GGA-PBEsol gives columbite-type Nb2MgO6 a volume of 11.3 Å³ per atom. In experiments on Nb2MgO6 (Pbcn), the volume is 11.31 Å³/atom (diffraction). r²SCAN gives Cu3Mg2As (space group #166) (remark: without LO-TO splitting) an ω_max(Γ) of 287 cm-1. DFT-LDA predicts that HP-Bi2O3 (space group #159) (-1.6% biaxial strain in the (10-10) plane) has a volume of 14.9 Å³ per atom. Measurements on unstrained Bi2O3 (P-421c) find a volume of 16.91 Å³/atom (diffraction). GGA-PBEsol gives ZnAgPtPd (space group #139) a density of states N(E) averaged over approximately EF ± 0.2 eV of 0.348 states/eV per atom, a Hill shear modulus of 48.06 GPa, a polycrystalline Young's modulus (Hill) of 132.2 GPa, a C11 of 237.2 GPa, a C12 of 119.6 GPa and a C13 of 170.2 GPa. r²SCAN gives MnTiBa2Se6 (space group #164) (+2.25% biaxial strain in the (0001) plane, other dimensions held) (remark: not the ground state) a net magnetization of 0.30 μB per atom. HSE06+BSE predicts that La2TiO5 (space group Cmcm) (remark: doubtful) has a binding energy E_bind of the lowest momentum-direct exciton of 0.764 eV, an E_opt (first bright exciton) of 3.952 eV and a refractive index at 589 nm including excitonic effects of 2.175. PET-MAD-S 1.6 (machine-learned potential) gives Ag3YMg2 (space group #123) a wavenumber of the lowest-lying optical phonon at the Brillouin zone centre (negative if imaginary) of 70.54 cm-1. r2SCAN+rVV10 gives SrSiN2 (space group I-42d) an electron effective mass m* of 1.06 m0. MS0 predicts that Cu3AuMg4 (space group #123) has a density of states N(E) averaged over approximately EF ± 0.2 eV of 0.283 states/eV per atom. r²SCAN predicts that AlGa2N3 (space group #156) (+1% uniaxial strain along [0001]) has an E(ε) − E(0) of 1.277 meV/atom and a σ_uniaxial (tensile > 0) of 3.970 GPa. HSE12s gives RuTaAs (space group #216) (on the lattice of VRuAs) a calculated minimum vertical band gap of 2.603 eV. GAM predicts that Ti2BaKO6 (space group #225) (remark: doubtful) has a Hill shear modulus of 87.90 GPa, a polycrystalline Young's modulus (Hill) of 219.5 GPa, a C11 of 257.7 GPa, a C12 of 89.17 GPa, a C44 of 90.41 GPa and a ν (Hill average) of 0.248. GGA-PBEsol gives Cd5Se3Te2 (space group #160) a wavenumber of the lowest-lying optical phonon at the Brillouin zone centre (negative if imaginary) of 20.83 cm-1, an average lattice thermal conductivity at 300 K of 4.019 W m⁻¹ K⁻¹, a phonon thermal conductivity κph in the plane normal to c at 300 K of 4.234 W m⁻¹ K⁻¹ and an isotopically pure lattice thermal conductivity κ_pure at 300 K, averaged over x, y and z of 4.068 W m⁻¹ K⁻¹. r²SCAN gives MnSn (space group P213) a wavenumber of the lowest-lying optical phonon at the Brillouin zone centre (negative if imaginary) of 50.25 cm-1. DFT-LDA gives Zn2STe (space group #160) (+1% biaxial strain in the (10-10) plane) (remark: doubtful: the gap is so narrow that the bands may be crossed or inverted) a calculated minimum vertical band gap of 0.058 eV. rVV10 gives In2Sb2Te3SSe2 (space group #6) a volume of 33.3 Å³ per atom. GGA-PBEsol predicts that SnSi5C6 (space group #156) (remark: without LO-TO splitting) has an ω_max(Γ) of 921 cm-1. MACE-MPA-0 (machine-learned potential) predicts that γ-Si3N4 (space group Fd-3m) (+1% biaxial strain in the (111) plane) has a wavenumber of the lowest-lying optical phonon at the Brillouin zone centre (negative if imaginary) of 299.5 cm-1. r²SCAN predicts that AlGaCu2Te2Se2 (space group #5) has a calculated density of 5.397 g cm⁻³, an average nearest-neighbor distance of 2.473 Å, a cell length a of 8.247 Å, a cell length b of 11.52 Å, a lattice parameter c of 5.826 Å and a conventional unit cell angle β of 134.9 °. LAK predicts that AuCsFr2F6 (space group #225) (remark: doubtful: it includes the strain energy of another functional's geometry) has a formation energy per atom of -2.26 eV atom⁻¹. MACE-MPA-0+D3(BJ) (machine-learned potential) gives RbK3Ge2As4 (space group #8) (-2% uniaxial strain along [100]) an E(ε) − E(0) of 1.271 meV/atom and a σ_uniaxial (tensile > 0) of -0.657 GPa. GGA-PBEsol gives GaRuSc (space group #63) a polycrystalline P-wave velocity of 4.830 km/s, a transverse elastic wave velocity in the polycrystal of 2.733 km/s and a Debye temperature from elastic wave velocities of 356.8 K. rVV10 predicts that In3TlH4Te4 (space group #1) has a volume of 29.1 Å³ per atom. rMS-RPBEl predicts that Sn2CaSe3 (space group #71) has a volume of 27.8 Å³ per atom. HSE gives CuCs4Br3 (space group #65) a calculated band-gap energy of 2.77 eV. HSEsol+SOC predicts that AuPd2Sn (space group P3m1) (on the lattice of AuAg2Sn) has a calculated band-gap energy of 0.00 eV. MACE-MPA-0 (machine-learned potential) gives GaAg2BSSe3 (space group #1) (+2% biaxial strain in the (001) plane, other dimensions held) an E(ε) − E(0) of 6.657 meV/atom and an avg. in-plane stress (+ = tension) of 2.328 GPa. GGA-PBEsol predicts that AlGa2ZnBa (space group #119) (+2% uniaxial strain along [001], other dimensions held) has a wavenumber of the lowest-lying optical phonon at the Brillouin zone centre (negative if imaginary) of 73.15 cm-1. r²SCAN gives MgBa4 (space group #87) a formation energy per atom of -0.01 eV atom⁻¹. GGA-PBEsol predicts that Al3Ir3TiHf2Mg3 (space group #44) (+1.5% biaxial strain in the (001) plane, other dimensions held) has a calculated minimum vertical band gap of 1.224 eV. PET-OMat-S (machine-learned potential) gives In2Cu6N (space group #225) a volume of 13.6 Å³ per atom. r²SCAN predicts that Cd4S3Se (space group #38) has a cell length a of 4.201 Å, a cell length b of 8.406 Å, a lattice parameter c of 11.88 Å, a calculated density of 4.947 g cm⁻³ and an average nearest-neighbor distance of 2.558 Å.